[DFT (r2SCAN)] GeCSi6 [R3, No. 146], ε_biax = -3% in the (0001) plane: density of electronic states g(E) within roughly 0.2 eV on either side of the Fermi level = 0.142 states/eV per atom, average in-plane normal stress (+ tensile, − compressive) = -6.316 GPa
[DFT (PBE)] tetragonal TBCCO-2201, ε_biax = +0.75% in the (100) plane (remark: doubtful): density of electronic states g(E) within roughly 0.4 eV on either side of the Fermi level = 0.121 states/eV per atom, average in-plane normal stress (+ tensile, − compressive) = 0.944 GPa, degree of spin polarisation around E_F = -7.70 %
[DFT (PBE)] MnMgCl2Br2 [C2/m]: highest spin magnetic moment among all atomic sites = 4.327 Bohr magnetons
[EAM (force field)] Ti [P6/mmm], -1.6% biaxial strain in the (11-20) plane (remark: without LO-TO splitting): ω_max(Γ) = 288 1/cm
[DFT (LDA)] Sn2GeO2 [I-4m2, No. 119]: V/N = 19.0 A^3/atom
[DFT (PBE)] barium metatitanate [Amm2, No. 38], ε_biax = -2% in the (001) plane: lattice constant a = 3.893 angstrom, cell length b = 5.658 angstrom, unit cell dimension c = 5.884 angstrom, ρ = 5.976 g/cm^3, average nearest-neighbour interatomic distance = 2.056 angstrom, minimum first-shell coordination distance d_min of Ba = 2.767 angstrom [measured: BaTiO3 (Amm2): a = 3.986, b = 5.674, c = 5.69 Å (diffraction, on the paper's own axes); unstrained BaTiO3 (tetragonal, P4mm): density 6.06 g/cm³ (single crystal, 299 K)]
[DFT (LDA)] AlCd [Fd-3m, No. 227]: enthalpy of formation = 0.22 eV/atom
[GW (G0W0@PBEsol)] ScAlN2 [P-3m1]: calculated energy band gap = 1.35 eV
[DFT (PBE)] RhFe3N [Pm-3m, No. 221]: density of electronic states g(E) within roughly 0.2 eV on either side of the Fermi level = 1.185 states/eV per atom, degree of spin polarisation around E_F = -5.17 %, highest spin magnetic moment among all atomic sites = 2.145 Bohr magnetons
[DFT (LDA)] wurtzite magnesium monoxide, under biaxial strain of +2% in the (10-10) plane, other dimensions fixed: calculated smallest direct gap = 3.135 eV [measured: unstrained MgO (magnesia, Fm-3m): band gap 7.8 eV]
[MACE-MPA-0 (machine-learned potential)] InLaSrO4 [I4mm, No. 107]: lowest ω_opt(Γ) (< 0 if imaginary) = -103.7 1/cm
[PBE+D3(BJ)] ScLiS2 [P3m1, No. 156], ε_biax = +1% in the (0001) plane: V/N = 20.5 A^3/atom
[DFT (PBE)] ordered Hg0.5Zn0.5S [P3m1, No. 156], ε_biax = +1% in the (11-20) plane: calculated energy band gap = 0.42 eV
[DFT (PBEsol)] half-Heusler FeTaSb [F-43m, No. 216], ε_biax = -1% in the (001) plane: calculated energy band gap = 0.82 eV [measured: unstrained FeTaSb (F-43m): band gap 0.53 eV (room-temperature FTIR reflectance)]
[hybrid DFT (HSE06)] ordered GeS0.25Te0.75 [Pm, No. 6] (remark: doubtful): calculated energy band gap = 0.37 eV
[optB86b-vdW] anatase titanium(IV) oxide: V/N = 11.5 A^3/atom [measured: volume 11.37 Å³/atom (298 K, diffraction)]
[DFT (PBEsol)] SnAgMgLi [F-43m, No. 216]: c44 = 46.94 GPa, VRH Poisson's ratio = 0.351
[PBE+U] Co9GdAs2 [I4_1/amd, No. 141]: V/N = 12.7 A^3/atom
[MACE-MPA-0 (machine-learned potential)] GeSi2O6 [C222, No. 21], +3% strain applied along the [001] axis: energy relative to the unstrained structure = 3.382 meV per atom, uniaxial stress (+ tensile, − compressive) = 2.482 GPa
[revPBE] zirconium chloronitride, 2D sheet, ε_biax = +1.2% in plane: calculated smallest direct gap = 1.762 eV
[DFT (PBE)] Fe4N [Pm-3m]: density of electronic states g(E) within roughly 0.2 eV on either side of the Fermi level = 1.010 states/eV per atom, degree of spin polarisation around E_F = -56.81 %, highest spin magnetic moment among all atomic sites = 2.948 Bohr magnetons [measured: ordered moment 3 μB (for Fe, corner site, approximate)]
[PBE+D3(BJ)] ordered GaSe0.5S0.5 [P-6m2, No. 187], P-6m2 configuration, 0% heteroatomic pairs: ρ = 4.507 g/cm^3, average nearest-neighbour interatomic distance = 2.417 angstrom, lattice constant a = 3.694 angstrom, unit cell dimension c = 31.23 angstrom
[DFT (r2SCAN)] Zr4O7Se [Pmm2, No. 25] (remark: doubtful): m_e* = 0.78 m₀
[MACE-MPA-0 (machine-learned potential)] NiCoMn2Ge2 [P-6m2, No. 187]: c44 = 45.25 GPa, VRH Poisson's ratio = 0.297, v_L (polycrystal) = 5.208 km s⁻¹, v_t (polycrystal) = 2.800 km s⁻¹, Θ_D (elastic) = 398.1 K